Computed values

Calculations on the (110) VNiGe surface (Pnma) (film thickness 7.7 Å) with r²SCAN yield a calculated bandgap energy of 0.00 eV.
Calculations on the (100) surface of K2HOCl (P21/m) (12.1 Å film) with TM (remark: doubtful: the run may have ended in a false, metastable or unconverged electronic or spin state) yield a calculated bandgap energy of 2.51 eV.
With LDA, we obtain for a (010)-oriented slab of Hf<sub>2</sub>S<sub>3</sub> (thickness ~11 Å, Te replacing the outermost S atoms) a calculated bandgap energy of 0.00 eV.
Calculations on the (010) Ti<sub>2</sub>Mo<sub>2</sub>CN surface (Imm2) (film thickness 4.2 Å) with PBEsol yield a calculated bandgap energy of 0.00 eV.
With r2SCAN+SOC, we obtain for the (001) YRu<sub>4</sub>Sn<sub>6</sub> surface (I-42m) (film thickness 4.9 Å) a calculated bandgap energy of 0.00 eV.
With HSE06, we obtain for Cs<sub>2</sub>CaICl<sub>3</sub> (Immm) a calculated bandgap energy of 5.46 eV.
Calculations on the (111) Cu<sub>2</sub>P surface (Fm-3m) (film thickness 9.4 Å) with HSE06 yield a calculated bandgap energy of 0.00 eV.
With HSE06, we obtain for the (11-20) ordered Mg<sub>0.8</sub>Cd<sub>0.2</sub>Te surface (R3m) (film thickness 4.6 Å) a calculated bandgap energy of 3.46 eV.
With HSE06, we obtain for the (11-20) surface of CaSnO3 (R-3) (5.5 Å film) a calculated bandgap energy of 3.87 eV. In the lab, bulk CaSnO3 (R-3) shows a band gap of 4.4 eV (powder, optical absorption).
With r2SCAN+SOC, we obtain for the (101) Nb<sub>3</sub>B<sub>2</sub> surface (P4/mbm) (film thickness 7.2 Å) a calculated bandgap energy of 0.00 eV. Experimentally, bulk Nb3B2 (P4/mbm) has a band gap of 0 eV (metallic, no gap).
With HSE06, we obtain for the (100) MnFeAl<sub>2</sub> surface (I-4m2) (film thickness 5.4 Å) a calculated bandgap energy of 0.00 eV.
Calculations on CeY<sub>3</sub>S<sub>6</sub> (P2<sub>1</sub>/m) with HSE06 (remark: doubtful) yield a calculated bandgap energy of 1.57 eV.
Calculations on the (10-10) surface of Mg3Y3Cu2Ga (P-62m) (19.3 Å film) with HISS yield a calculated bandgap energy of 0.00 eV.
With LDA, we obtain for Cs3Rb2I5 (C2/m) a calculated bandgap energy of 3.48 eV.
Calculations on YNbSn (P4/nmm) with PBEsol+DMFT yield a calculated bandgap energy of 0.00 eV.
Calculations on a (110) film of TiMnRhGe (about 13 Å thick, with Pb for the outermost Ge) with HSE06 yield a calculated bandgap energy of 0.00 eV.
With r2SCAN0, we obtain for In<sub>6</sub>TaVO<sub>8</sub> (Pmm2) a calculated bandgap energy of 2.57 eV.
Calculations on Hf<sub>4</sub>Ti<sub>2</sub>SiGe<sub>3</sub> (Amm2) with HSE06 yield a calculated bandgap energy of 0.00 eV.
Calculations on the (11-20) surface of Hf2ZrSiC4 (P3m1) (3.5 Å film) with HSE06 yield a calculated bandgap energy of 1.56 eV.
Calculations on D019 WIr3 (P63/mmc) with TM yield a calculated bandgap energy of 0.00 eV.
Calculations on BaRh<sub>2</sub>GaAs (I4mm) with MVS yield a calculated bandgap energy of 0.00 eV.
With optB86b-vdW, we obtain for Ti (R-3m) a calculated bandgap energy of 0.00 eV. Measurements on Ti (hexagonal) find a band gap of 0 eV (a metal, no gap).
Calculations on a (001) film of YPt4Ge (about 14 Å thick (on the ordered crystal's own axes), with Lu for the outermost Y) with HSE06 yield a calculated bandgap energy of 0.00 eV.
With HSE03, we obtain for the (010) C54 RuAl<sub>2</sub> surface (film thickness 12.0 Å) a calculated bandgap energy of 0.00 eV. Experimentally, bulk RuAl2 (Fddd) has a band gap of 0.3 eV (polycrystal, 95% dense, Arrhenius fit of resistivity above 500 K).
With HSE06+D3(BJ), we obtain for HfSnSSe3 (Pm) (remark: doubtful) a calculated bandgap energy of 0.33 eV.
Calculations on the (10-10) Mg<sub>5</sub>Bi surface (R32) (film thickness 9.6 Å) with HSE06 yield a calculated bandgap energy of 0.00 eV.
With PBEsol, we obtain for NdTlS<sub>2</sub> (R-3m) (remark: doubtful) a calculated bandgap energy of 0.36 eV.
Calculations on TiCoAl<sub>4</sub> (Amm2) with vdW-DF3-opt2 yield a calculated bandgap energy of 0.00 eV.
With r²SCAN, we obtain for CsBF<sub>4</sub> (Pnma) a calculated bandgap energy of 8.72 eV.
Calculations on lautite (CuAsS) (Pnma) with HSE06 (remark: doubtful) yield a calculated bandgap energy of 0.58 eV.
With HSE06+D3, we obtain for NaAgTeI6 (R3) a calculated bandgap energy of 2.50 eV.
With HSE06, we obtain for the (110) Au<sub>5</sub>Cu<sub>4</sub>Ge surface (P4/mmm) (film thickness 6.6 Å) a calculated bandgap energy of 0.00 eV.